Computed values

## Cs2PdH2 (space group I4/mmm)
hybrid DFT (HSE06) results
VRH shear modulus G: 4.27 GPa
polycrystalline Young's modulus (Hill): 11.50 GPa
c11: 24.36 GPa
c12: 9.22 GPa
c13: 5.09 GPa
c33: 25.60 GPa

## SiO2 (space group P1)
DFT (r2SCAN) results
formation energy from the elements: -3.01 eV per atom
experiment: SiO2 (α-quartz, P3121): formation enthalpy = -911 kJ/mol (298 K)

## hexagonal ScAgGa (space group P6̄2m)
DFT-PBEsol results
atomic volume: 17.8 Å³ per atom

## Y2Fe3RuAs2P2 (space group C2)
DFT-PBEsol results
density of states N(E) averaged over approximately E_F ± 0.4 eV: 0.543 states/eV per atom
E_mix (ref. YRu₂AsP and YFe₂AsP, both I4mm): 17.30 meV per atom

## orthorhombic ScIn₂AlN₄ (space group Amm2), Zr atom occupying a Sc lattice site (Zr_Sc), 1 in 4
MACE-MPA-0 (machine-learned potential) results
energy of substitution: 0.32 eV

## NbWMoS6 (space group P3m1), V substituting for Nb, 1 in 4
r2SCAN+D3(BJ) results
energy of substitution: 0.26 eV

## tetragonal NpOS (space group P4/nmm), neutral O vacancy defect (v_O), 24-atom cell, from the pure elements
DFT-PBEsol results
remark: doubtful
formation energy E_f: 4.36 eV

## tetragonal RuRh₃ (space group I4/mmm)
DFT (r2SCAN) results
atomic volume: 13.7 Å³ per atom

## tetragonal Rh₂CoAl₄ (space group P4/mmm), neutral Ar interstitial (Arᵢ), 28-atom cell
DFT-PBEsol results
density of states N(E) averaged over approximately E_F ± 0.4 eV: 0.384 states/eV per atom

## TmPd2Sn (space group Fm-3m), Sb substituting for Sn, 1 in 8
DFT-PBEsol results
density of states N(E) averaged over approximately E_F ± 0.4 eV: 2.064 states/eV per atom
spin polarization near E_F: -77.77 %
total spin moment per cell: 11.68 μB
max. atomic spin moment m_s: 1.459 μB

## tetragonal Ti₅RhPd₄ (space group P4/mmm)
PET-OMat-S (machine-learned potential) results
formation energy from the elements: -0.57 eV per atom

## rhombohedral Ca₄Pt₃ (space group R3̄m)
MACE-MPA-0 (machine-learned potential) results
lowest Γ-point phonon frequency excluding acoustic modes (imaginary reported as negative): 53.29 1/cm

## cubic TaNbMoMn (space group F4̄3m)
DFT-PBEsol results
lowest Γ-point phonon frequency excluding acoustic modes (imaginary reported as negative): 192.6 1/cm

## Ti6Pt7Al16 (space group Fm-3m), Co substituting for Pt (site 1 of 2), 1 in 7
DFT-PBEsol results
energy of substitution: 1.03 eV

## kesterite-type Cu₂ZnGeS₄, Nb atom occupying a Ge lattice site (Nb_Ge), 1 in 4
hybrid DFT (HSE06) results
remark: doubtful
computed widest band gap in the vicinity of the Fermi level: 0.821 eV
experiment: undoped Cu2ZnGeS4 (I-4): band gap = 2.11 eV (10 K, optical transmission)

## triclinic La₄InCl₅ (space group P1̄), Se atom occupying a Cl lattice site (Se_Cl) (site 2 of 3), 1 in 20
GAM results
remark: doubtful: it includes the strain energy of another functional's geometry
energy of substitution: -0.20 eV

## orthorhombic LuScInF₇ (space group Immm)
SevenNet-0 (machine-learned potential) results
speed of sound (shear waves, polycrystal): 2.521 km s⁻¹
Debye temperature (elastic): 334.4 K

## orthorhombic InGeI₃ (space group Cmcm)
DFT-PBEsol results
computed bandgap energy: 1.31 eV

## monoclinic Sc₆Te₂Se (space group C2/m), neutral Se self-interstitial (Seᵢ), 27-atom cell
rev-vdW-DF2 results
density of states N(E) averaged over approximately E_F ± 0.4 eV: 0.834 states/eV per atom

## monoclinic TaNb₂W₈ (space group C2/m), (001) facet, 6.9 Å film
hybrid DFT (HSE06) results
work function φ: 3.77 eV

## Ti3Cu4Si2 (space group P-62m), (10-10) surface, 20.9 Å film
hybrid DFT (HSE06) results
remark: doubtful: it includes the strain energy of another functional's geometry
surface formation energy: 2.35 J m⁻²

## monoclinic Cd₃HgS₃Se (space group Cm), (010) facet, 4.2 Å film
DFT (r2SCAN) results
computed bandgap energy: 2.39 eV

## orthorhombic Ba₂CuO₃ (space group Immm), Ti atom occupying a Ba lattice site (Ti_Ba), 1 in 10
AM05 results
remark: doubtful: it includes the strain energy of another functional's geometry
energy of substitution: -0.14 eV

## tetragonal Ba₂Pt₃PdZn₄ (space group P4̄m2)
OFR2 results
density of states N(E) averaged over approximately E_F ± 0.4 eV: 0.339 states/eV per atom